First-principles data

Within r2SCAN+SOC, Ta3MoGa2C2 (space group P3m1) is found to have a volume of 14.0 Å³/atom.
The (001) surface of Ca2PN3 (space group Cmce) (16.8 Å film) was studied in r2SCAN+D3(BJ), where its surface energy equals 1.53 J/m2.
Within DFT-HSE06, substitutional aluminum on the silicon site (site 5 of 6) in SnGe3Si3 (space group Cm, monoclinic) (1 in 18) is found to have a calculated widest gap near the Fermi level of 0.379 eV and a calculated gap between filled and empty levels of 0.000 eV.
Within DFT-r2SCAN, substitutional iron on the aluminum site (next to 3 C) in Al6C3N2 (space group R-3m, rhombohedral) (1 in 24) (remark: doubtful: the moment doesn't fit the electron count, so bands are partly filled on this k-mesh) is found to have a net spin moment of the cell of 4.333 μB and a largest spin moment on one atom of 3.150 μB.
the Pt3Ge2Si2(001) surface (space group C2/m, monoclinic) (5.0 Å film) was studied in r2SCAN+SOC (remark: doubtful: it includes the strain energy of another functional's geometry), where its surface energy equals 1.10 J/m2.
Within r2SCAN+D3(BJ), TaMoS3Se (space group Cm, monoclinic) is found to have a formation energy of -1.07 eV/atom.
Within DFT-PBEsol, the (11-20) surface of BaZn2Sb2 (space group P-3m1) (9.1 Å film) is found to have a calculated smallest direct gap of 0.809 eV.
Nb2C (space group P-3m1) was studied in DFT (LDA), where its density of states within about 0.2 eV of the Fermi level equals 0.478 states/eV per atom.
K2NaSbO4 (space group I-4, tetragonal) was studied in MACE-MPA-0+D3(BJ) (machine-learned potential), where its volume equals 18.3 Å³/atom.
Mo substituting for Ta in Ba2TiTaO6 (space group Fm-3m) (1 in 4) was studied in DFT-r2SCAN, where its lattice constant a equals 8.101 Å, its mean distance from the doped site to its 6 nearest neighbours equals 2.098 Å and its change in volume per atom equals 0.006 %.
CaCu2Ge (space group P63/mmc) was studied in PET-MAD-S 1.6 (machine-learned potential), where its shear modulus (Hill average) equals 38.14 GPa, its Young's modulus (Hill average) equals 95.32 GPa, its elastic constant C11 equals 175.4 GPa, its elastic constant C12 equals 52.35 GPa, its elastic constant C13 equals 15.35 GPa and its elastic constant C33 equals 93.87 GPa.
Substitutional fluorine on the oxygen site (site 3 of 4) in BaGa4O7 (space group C2/c, monoclinic) (1 in 14) was studied in SevenNet-l3i5 (machine-learned potential), where its substitution energy equals 0.44 eV.
The (001) surface of UMn4P2 (space group P42/mnm) (3.6 Å film) was studied in MACE-MPA-0 (machine-learned potential), where its surface energy equals 2.06 J/m2.
The (100) surface of BaSF (space group C2/m) (5.9 Å film) was studied in DFT-PBEsol, where its calculated band gap equals 1.98 eV. Measurements on bulk BaSF (C2/m) find a band gap of 2.7 eV (optical reflectance).
Within OFR2, substitutional phosphorus on the selenium site (4-fold site) in Bi5Se8 (space group F-43m, cubic) (3.12% P) (remark: doubtful: the average over energy may be far from the value at the Fermi level itself, and can even change the other way) is found to have a density of states within about 0.4 eV of the Fermi level of 0.424 states/eV per atom.
Ta3Nb3PdPt (space group R3, rhombohedral) was studied in MACE-MPA-0 (machine-learned potential), where its energy of mixing from Ta3Nb3Pt2 and Ta3Nb3Pd2 in the R32 structure equals -1.040 meV/atom.
Within DFT-r2SCAN, substitutional silver on the rhodium site (next to 8 Cu and 4 Rh) in Rh3Cu4 (space group I4/mmm, tetragonal) (6.67% Ag) is found to have a density of states within about 0.4 eV of the Fermi level of 0.869 states/eV per atom.
Te substituting for Cl in Rb2KRhCl6 (space group P-3m1) (1 in 18) was studied in DFT-PBEsol, where its net spin moment of the cell equals 1 μB and its largest spin moment on one atom equals 0.360 μB.
Within HSE12s, V substituting for Ta in Sr2ZrTaO6 (space group P-1) (1 in 4) is found to have a net spin moment of the cell of 2.228 μB and a largest spin moment on one atom of 2.250 μB.
the Ba2LaRh(100) surface (space group P4/nmm, tetragonal) (8.2 Å film) was studied in DFT-r2SCAN, where its surface energy equals 0.57 J/m2.
Within DFT (LDA), TiAlNb2C4 (space group P-1) is found to have a density of states within about 0.4 eV of the Fermi level of 0.229 states/eV per atom.
Within DFT-r2SCAN, substitutional cobalt on the nickel site (site 1 of 3) in Pt5Ni3Si8 (space group Pm, monoclinic) (1 in 6) is found to have a lattice constant a of 5.416 Å, a lattice constant b of 3.495 Å, a lattice constant c of 11.71 Å, a mean distance from the doped site to its 10 nearest neighbours of 2.524 Å and a change in volume per atom of -0.307 %.
NiSe5SF2 (space group P1, triclinic) was studied in BEEF-vdW (remark: doubtful: it includes the strain energy of another functional's geometry), where its formation energy equals -0.49 eV/atom.
Within AM05, Ag5Ge2O6 (space group P-31m, trigonal) is found to have a density of states within about 0.4 eV of the Fermi level of 0.136 states/eV per atom.